At the DFT (PBEsol) level, substitutional Ta on the Ir site (Ta_Ir) in CaIrO₃ (calcium iridium oxide) (Cmcm, orthorhombic) (sublattice concentration 1/6) shows an electronic DOS in a window of about ±0.4 eV centered on the Fermi energy of 0.373 states/eV per atom, a degree of spin polarisation around EF of -12.12 % and a highest spin moment of any atom of 0.347 μB.
At the r2SCAN meta-GGA level, a (010) film of TiSi (about 8 Å thick, with Ta for the outermost Ti) shows an electronic DOS in a window of about ±0.2 eV centered on the Fermi energy of 0.630 states/eV per atom.
According to HSE06@PBE, CdZn₄Se₅ (cadmium zinc selenide) (Cm, monoclinic) has a computed largest spacing between adjacent energy levels near the Fermi level of 1.824 eV and a computed E_LUMO − E_HOMO of 1.824 eV. Experiment gives Cd0.2Zn0.8Se (alloy, zincblende, F-43m) a band gap of 2.37 eV (film, 300 K, spectroscopic ellipsometry).
At the DFT-LDA level, 2H-AlN (remark: doubtful: it includes the strain energy of another functional's geometry) shows a ΔEf of -1.78 eV/atom. In the lab, it shows a formation enthalpy of -80 kcal/mol (291 K).
At the r2SCAN+rVV10 level, the (110) surface of Cd2SSe (P4/mmm) (13.8 Å film) shows an electron affinity of 5.10 eV.
At the vdW-DF-C09 level, the hcp Ni(0001) surface (t_film = 16.1 Å) shows a magnetic moment per atom of 0.62 Bohr magnetons per atom.
According to SevenNet-0 (machine-learned potential), VAlBi (P3112) has a G_Hill of 9.53 GPa, an aggregate Young's modulus Y (VRH) of 27.27 GPa, a C11 of 75.25 GPa, a C12 of 50.67 GPa, a C13 of 59.56 GPa and a C33 of 123.7 GPa.
According to DFT (PBEsol), a neutral O vacancy in WO3 (Pm-3m) (32-atom cell, W-rich) (remark: doubtful: it includes the strain energy of another functional's geometry) has a formation energy of 0.54 eV.
According to DFT-LDA, substitutional As on the Sn site (As_Sn) in Au-Sn compound AuSn₄ (C2/c, monoclinic) (sublattice concentration 1/24) has an electronic DOS in a window of about ±0.4 eV centered on the Fermi energy of 0.420 states/eV per atom.
At the DFT (PBEsol) level, Ge₄O₁₆Si₂SnTi (Pmm2, orthorhombic) shows a me* of 1.09 m0.
At the SevenNet-0 (machine-learned potential) level, In3Ga3AsP2Sb3 (Pm) shows a bulk modulus B0 of 44 GPa.
According to PET-MAD-S 1.6+D3(BJ) (machine-learned potential), luzonite-type As₄GaIn₃ (P4̄3m, cubic) has a mean atomic volume of 26.5 Å³ per atom.
According to LAK, HfS₂SnTe₂ (P2/m, monoclinic) has an electronic DOS in a window of about ±0.4 eV centered on the Fermi energy of 0.192 states/eV per atom.
At the DFT (PBE) level, P substituting for Se in Cu3SSe2 (Cmcm) (1 in 12) shows an a-axis length of 3.843 Å, a b lattice parameter of 6.901 Å, a unit cell dimension c of 17.09 Å, an average distance from the dopant site to its 4 nearest neighbors of 2.260 Å and a relative change in volume per atom of -0.740 %.
According to SevenNet-l3i5 (machine-learned potential), the Br₂Na₄O(001) surface (I4/mmm, tetragonal) (t_film = 7.3 Å) has a surface energy per unit area of 0.13 J/m2.
At the optB88-vdW level, a two-dimensional crystal of 1T-PtSe₂ (5-layer-thick film) (remark: doubtful) shows an electronic DOS in a window of about ±0.2 eV centered on the Fermi energy of 0.204 states/eV per atom.